Benchmark for BaPdGe3 (I4mm)

Lattice constant a. Calculations give 4.581 Å with DFT (r2SCAN). In the lab it is 4.551 Å (single crystal, single-crystal X-ray diffraction).

Lattice constant c. Calculations give 10.36 Å with DFT (r2SCAN). Measurements give 10.365 Å (single crystal, single-crystal X-ray diffraction).